{"compound": "Sr3Fe2O4F2", "space_group": "I4/mmm", "method": "PBEsol+DMFT", "largest lasting magnetic moment of any d shell in the paramagnetic regime [μB]": 3.795, "instantaneous d-shell moment (maximum over sites) [μB]": 3.837}
{"compound": "Ga₂B₂P₃Sb", "space_group": "R3m", "system": "(0001) in-plane biaxial strain of +1.5%", "method": "TPSSh", "theoretical minimum direct energy gap [eV]": 1.062}
{"compound": "IrNi₂AgO₆", "space_group": "R3", "method": "PBEsol", "remark": "doubtful", "ΔE_f [eV/atom]": -0.61}
{"compound": "Nb5Ni", "space_group": "Cmmm", "system": "-1% uniaxial strain along [001]", "method": "MACE-MPA-0 (machine-learned potential)", "average volume per atom [Å3/atom]": 17.0, "experiment": "unstrained Nb5Ni (Fd-3m): volume 16.44 Å³/atom (diffraction)"}
{"compound": "C₁₆H₂₂O₈", "space_group": "P1̄", "system": "at a pressure of 1 GPa", "method": "r2SCAN", "remark": "doubtful", "electron band mass [m₀]": 8.87}
{"compound": "BaTiRuO₆", "space_group": "P3̄1m", "system": "at a pressure of 4.5 GPa", "method": "LDA", "DOS within ~0.4 eV of E_F [states/eV per atom]": 0.713}
{"compound": "FeAlSn", "space_group": "I4mm", "system": "(001) in-plane biaxial strain of +2.25%", "method": "LDA", "DOS within ~0.2 eV of E_F [states/eV per atom]": 0.344, "avg. Fermi velocity v_F [10⁵ m/s]": 3.797, "spin polarization near the Fermi level [%]": 16.54, "maximum local spin moment [μB]": 1.059, "magnetocrystalline anisotropy energy E_MCA (positive favors an easy axis) [meV per atom]": 0.031, "MCA energy density (+ easy axis, − easy plane) [MJ/m³]": 0.329}
{"compound": "PbSnZn₂Te₄", "space_group": "R3m", "method": "LDA", "DOS within ~0.2 eV of E_F [states/eV per atom]": 0.162}